compound	symmetry	experiment	method	remark	result
alpha-tin	Fd-3m, cubic	C11 = 69 GPa (cubic, single crystal), C12 = 29 GPa (diamond); Sn (I41/amd): Poisson's ratio = 0.36; Sn (tetragonal, I41/amd): shear modulus = 20.4 GPa (polycrystal), Young's modulus = 49.9 GPa	revPBE	-	shear modulus of a randomly oriented polycrystal 20.3 GPa; isotropic Young's modulus 50.4 GPa; Poisson's ratio (polycrystalline average) 0.246; elastic stiffness coefficient c11 52.2 GPa; elastic stiffness coefficient c12 23.5 GPa; elastic stiffness coefficient c13 23.5 GPa
Bi12 Ge1 O20	I23, cubic	refractive index = 2.55	RPBE	of the electrons alone, at long wavelengths	RI 2.44; linear birefringence 0.000
cubic rubidium tetrahydroborate	F-43m, cubic	RbBH4 (Fm-3m): bulk modulus = 14.5 GPa	revPBE+D3	-	bulk modulus B 12 GPa
perovskite KNiF3	Pm-3m	-	r²SCAN+rVV10	in its own antiferromagnetic order	net magnetic moment μ 0.00 Bohr magnetons per atom
rock salt barium monoxide	-	refractive index = 1.98 (rock-salt, at 589 nm)	BLYP	of the electrons alone, at long wavelengths	RI 2.00; linear birefringence 0.000
thallous chloride	Pm-3m, cubic	bulk modulus = 23.63 GPa (CsCl type, single crystal, 298 K, adiabatic, ultrasonic pulse)	DFT-PBE	-	bulk modulus B 22 GPa
Au2 Tm1	I4/mmm, tetragonal	a = 3.644, c = 8.896 Å (diffraction)	r²SCAN+D3	-	a 3.644 Å; cell length c 8.875 Å
CdCl2-type nickel diiodide	-	a = 3.892 Å (CdCl2 type)	RPBE	-	a 4.036 Å; cell length c 25.526 Å
thallium arsenic selenide	R3m, rhombohedral	a = 9.8, c = 7.08 Å	DFT-PBE	-	a 10.237 Å; cell length c 7.279 Å
vuorelainenite (MnV2O4)	-	a = 8.518 Å (cubic spinel, 298 K)	RPBE	-	a 8.571 Å
NaB15	Imma	volume = 7.92 Å³/atom (diffraction)	DFT-r2SCAN	-	average volume per atom 7.9 Å³ per atom
CdI2-type vanadium dichloride	P-3m1, trigonal	formation enthalpy = -452 kJ/mol, or -1.56 eV/atom (298 K)	rVV10	-	enthalpy of formation -1.38 eV/atom
cubic boron arsenide	-	a = 4.777 Å	RPBE	-	a 4.841 Å
C15 TaV2	Fd-3m, cubic	-	revPBE+D3	-	net magnetic moment μ 0.00 Bohr magnetons per atom
hafnium indium carbide MAX phase	-	a = 3.3, c = 14.73 Å (MAX phase)	HSEsol	-	a 3.292 Å; cell length c 14.693 Å
Yb-211 (BaYb2CuO5)	-	a = 12.065, b = 5.615, c = 7.057 Å (diffraction, on the paper's own axes)	revPBE	-	a 12.227 Å; unit cell dimension b 5.677 Å; cell length c 7.348 Å
Na2 O11 Ta4	R-3c, rhombohedral	smallest direct gap = 4.5 eV (powder, UV-vis diffuse reflectance)	HSE06+D3	-	calculated direct band gap 5.26 eV
rock salt sodium fluoride	-	band gap = 11.5 eV	r²SCAN-L	-	calculated energy band gap 6.85 eV
Na7Co2O6	C2/c	-	r²SCAN0	-	calculated direct band gap 3.64 eV
dolomite (calcium magnesium carbonate)	-	static permittivity = 8 (dolomite)	HSE06+D3	-	static dielectric constant κ 7.3
A15 trimolybdenum silicide	-	Young's modulus = 295 GPa (A15), C11 = 505 GPa (single crystal, nanoindentation)	r²SCAN+D4	-	shear modulus of a randomly oriented polycrystal 143 GPa; isotropic Young's modulus 365 GPa; Poisson's ratio (polycrystalline average) 0.275; elastic stiffness coefficient c11 509 GPa; elastic stiffness coefficient c12 151 GPa; elastic stiffness coefficient c13 151 GPa
CdCl2-type nickel dichloride	-	-	B3LYP	it relaxed far from the starting structure; of the electrons alone, at long wavelengths	RI 1.62; linear birefringence 0.375
Ga3 Nb5	I4/mcm, tetragonal	a = 10.301, c = 5.06 Å (diffraction structure refinement)	optB88-vdW	-	a 10.345 Å; cell length c 5.077 Å
O12 Rb2 Se4 Zn3	P2_1/c, monoclinic	-	RPBE	-	enthalpy of formation -1.12 eV/atom